Calculated properties

Formula  Symmetry  System  Theory  Remark  Result  expt.
Mg3Cd(0001) slab  No. 194  10.1 Å thick layer  DFT-PBE  doubtful  surface formation energy 0.49 J m-2  -
CaCo2As2  -  (101) film, with a thickness of about 11 Å, orientation given in the ordered crystal's own axes  rVV10  -  net magnetic moment μ 0.06 μ_B/atom  -
vanadium monoboride (VB)  No. 225  -  PET-OMat-S (machine-learned potential)  -  atomic volume 9.8 Å^3/atom  VB (Cmcm): volume = 9.16 Å³/atom (295 K, diffraction)
Fe2CoPd  P4/mmm  (110) surface, 5.7 Å film  DFT-PBE  -  DOS near EF (about ±0.2 eV) 0.641 states/eV per atom; max. atomic spin moment ms 3.086 μB  -
GeSb2Se2Te2  No. 160  -  rev-vdW-DF2  -  a-axis lattice constant 4.165 Å; c-axis lattice parameter 39.90 Å; ρ 6.061 g/cc; average distance from each atom to its closest neighbor 2.879 Å; mean interlayer d-spacing 13.30 Å  -
Ca4PSbO  I4mm  neutral O vacancy, 35-atom cell  HSE06@PBE  -  calculated maximum gap around the Fermi energy 0.969 eV; calculated energy gap between occupied and unoccupied states 0.899 eV  -
TaWMo2  No. 225  neutral Mo vacancy defect, relative to the pure elements, supercell of 32 atoms  DFT-PBEsol  doubtful  formation energy E_f 3.71 eV  -
nickel germanide (NiGe)  No. 166  (11-20) face, 8.4 Å thick layer  DFT (LDA)  -  work function φ 4.59 eV  -
cubic thallous iodide(110) slab  -  8.9 Å thick layer  DFT (LDA)  -  electron affinity χ 4.14 eV  TlI (Cmcm): electron affinity = 3 eV
ZrTa2C3  No. 164  neutral Ta antisite on the Zr site, supercell size: 24 atoms  DFT-PBEsol  -  DOS near EF (about ±0.4 eV) 0.310 states/eV per atom  -
delta-molybdenum mononitride  No. 186  neutral O interstitial, supercell size: 32 atoms  DFT-PBE  -  maximum host-atom displacement 0.345 Å  -
HfZr2TiO8  No. 82  -  PBE0  -  calculated band gap 5.76 eV  -
AgCuS  Pnma  (010) surface, 5.9 Å film  DFT-r2SCAN  -  average distance from each atom to its closest neighbor 2.248 Å; slab thickness between the outermost nuclei 4.554 Å; shortest interatomic contact 2.134 Å  -
lanthanum oxyiodide (LaOI)  No. 129  sheet, 1 ML  r2SCAN+D3(BJ)  -  electron affinity χ 2.93 eV  -
C49 TiSi2  Cmcm  -  DFT-PBEsol  -  atomic volume 14.0 Å^3/atom  TiSi2 (Fddd): volume = 14.14 Å³/atom (diffraction)
Ga4AlAs5  No. 44  neutral Al self-interstitial, supercell size: 30 atoms  DFT-PBE  -  calculated maximum gap around the Fermi energy 0.520 eV; calculated energy gap between occupied and unoccupied states 0.000 eV  Al0.2Ga0.8As (alloy, F-43m): band gap = 1.7 eV (film, host layers of quantum well solar cell)